MgCu2SiSe4 (I-42m); r2SCAN+rVV10; shear modulus G: 26 GPa; modulus of elasticity in tension: 69 GPa
GdKCs2H6 (Fm-3m); hybrid DFT (HSE06) (remark: the magnetic order is undecided); magnetic moment: 0.7 μB per atom
TaV3Se8 (P-6m2); r2SCAN+rVV10; computed band gap: 0.0 eV
BaRb2O2 (P-3m1); hybrid DFT (HSE06); computed band gap: 2.4 eV
Al3In3SiS8 (P222); r2SCAN+rVV10; E_form: -0.9 eV/atom
Pt2RhP6 (Pbca), slab: large; DFT (r2SCAN) (remark: −0.64 eV and −0.60 eV on other faces); E_ads(H) from r2SCAN: -0.88 eV
Al2SbO5F (Pnma); DFT (r2SCAN); E_form: -2.7 eV/atom
InAg2Sc (Fm-3m), (331) surface plane; DFT (r2SCAN); specific surface energy: 1.2 J m-2
ZnHg4Sc2 (P4/mmm); DFT-PBEsol; bulk elastic modulus: 75 GPa
Pt5Mg3B (P-62m); DFT (r2SCAN); mean atomic volume: 15 A^3/atom
Al2Ga2TcRe3Si4 (P4mm), (111) surface plane; DFT (r2SCAN) (remark: may be polar); specific surface energy: 2.4 J m-2
WO3 (P-421m); r2SCAN+U; mean atomic volume: 14 A^3/atom; vs observed: WO3 (P21/c): volume = 13.22 Å³/atom (diffraction)
SiC (Pmc21); hybrid DFT (HSE06); computed lowest direct bandgap: 3.22 eV; vs observed: SiC (3C, F-43m): smallest direct gap = 6.0 eV (298 K)
Pt5Ba6Te16 (C2/m); DFT (r2SCAN) (remark: without spin-orbit coupling); computed band gap: 0.1 eV
NaBa3SiS3 (Pban); DFT (r2SCAN); ρ: 3.70 g/cm³; atomisation energy per atom: 4.40 eV/atom
W4V2O17 (C2/m); DFT (r2SCAN); ρ: 5.78 g/cm³; decomposition energy ΔE_d (compound minus competing phases): 79 meV atom⁻¹; atomisation energy per atom: 6.18 eV/atom
Ti3C (R-3m), ISPIN = 1; DFT (r2SCAN); mean atomic volume: 14 A^3/atom
BeNiP (Pnma); DFT (r2SCAN); magnetic moment: 0.0 μB per atom
HgRbI3 (P21/c); r2SCAN+rVV10; shear modulus G: 5 GPa; modulus of elasticity in tension: 12 GPa
BeB31ON31 (R3m); DFT (r2SCAN); computed band gap: 4.7 eV
Co2ZrSi2 (Pbcm); DFT (r2SCAN); mean atomic volume: 13 A^3/atom
SnTaZr2YC3 (P63mc); DFT (r2SCAN); E_form: -0.8 eV/atom
B14O (R3m), (11-20) surface plane; DFT (r2SCAN); specific surface energy: 2.0 J m-2
VBaF7 (Pa-3); DFT (r2SCAN); ρ: 4.64 g/cm³; decomposition energy ΔE_d (compound minus competing phases): 34 meV atom⁻¹; atomisation energy per atom: 4.79 eV/atom